* CaNi<sub>2</sub>P<sub>2</sub> [No. 139], +1.2% uniaxial strain parallel to [001]: DFT-PBE density of states within about 0.2 eV of the Fermi level 0.441 states/eV per atom, energy relative to the unstrained cell 1.092 meV/atom, uniaxial stress, positive in tension 1.962 GPa
* Mg<sub>7</sub>IrCo<sub>4</sub> [No. 8]: DFT-PBE lattice constant a 10.48 Å, lattice constant b 8.335 Å, lattice constant c 6.516 Å, β of the conventional cell 127.5 °
* Cs<sub>2</sub>Sn<sub>2</sub>Cl<sub>3</sub>Br<sub>3</sub> [No. 115]: DFT (LDA) (remark: without LO-TO splitting) highest zone-center phonon 209 cm⁻¹
* ZnSnO<sub>3</sub> (zinc tin trioxide) [No. 155]: DFT-PBE elastic constant C33 230.8 GPa, elastic constant C44 46.80 GPa, Poisson's ratio (Hill average) 0.350, longitudinal speed of sound in a polycrystal 5.815 km/s, transverse speed of sound in a polycrystal 2.791 km/s, elastic Debye temperature 409.2 K
* RuAl2 [I4/mmm], +2% uniaxial strain along [100]: SevenNet-0 (machine-learned potential) lowest optical phonon at the zone centre (negative if imaginary) 149.4 cm⁻¹
* SnHfSiO<sub>6</sub> [No. 3], +3% uniaxial strain parallel to [010]: DFT (LDA) energy relative to the unstrained cell 2.084 meV/atom, uniaxial stress, positive in tension 1.212 GPa
* ZrSn<sub>3</sub>S<sub>4</sub>Se<sub>4</sub> [No. 156], +2.4% biaxial strain parallel to (0001): LAK hole mass (harmonic mean over directions) 0.346 m_e
* CuMnTe2 [R-3m]: SevenNet-0 (machine-learned potential) lowest optical phonon at the zone centre (negative if imaginary) 66.68 cm⁻¹
* FeCo<sub>2</sub>Ni [No. 12]: PET-OMat-S (machine-learned potential) lowest optical phonon at the zone centre (negative if imaginary) 118.9 cm⁻¹
* Sc2InN3 [Immm], -1.2% uniaxial strain along [100]: AM05 electron effective mass 0.40 electron masses
* VNbO<sub>4</sub> [No. 65], -0.8% biaxial strain parallel to (001): DFT-PBEsol volume 10.7 Å³ per atom
* Ag5PS4Cl2 [Amm2], +3.38% shear strain between [001] and [100]: PBE0@PBE calculated smallest direct gap 3.633 eV
* NiSn3Sb [P42/mnm]: DFT-PBE formation energy -0.05 eV per atom
* ordered In<sub>1.5</sub>Al<sub>0.5</sub>O<sub>3</sub> [No. 146]: DFT-PBE elastic constant C33 229.2 GPa, elastic constant C44 65.63 GPa, Poisson's ratio (Hill average) 0.307, longitudinal speed of sound in a polycrystal 6.328 km/s, transverse speed of sound in a polycrystal 3.339 km/s, elastic Debye temperature 485.9 K
* Ta<sub>5</sub>C<sub>6</sub> [No. 193]: PET-OMat-S (machine-learned potential) (remark: without LO-TO splitting) highest zone-center phonon 732 cm⁻¹
* zinc blende scandium(III) nitride: PET-MAD-S 1.6+D3(BJ) (machine-learned potential) (remark: without LO-TO splitting) highest zone-center phonon 505 cm⁻¹; vs measured: ScN (Fm-3m): highest zone-centre phonon = 340.7 cm⁻¹ (film, spectroscopic ellipsometry)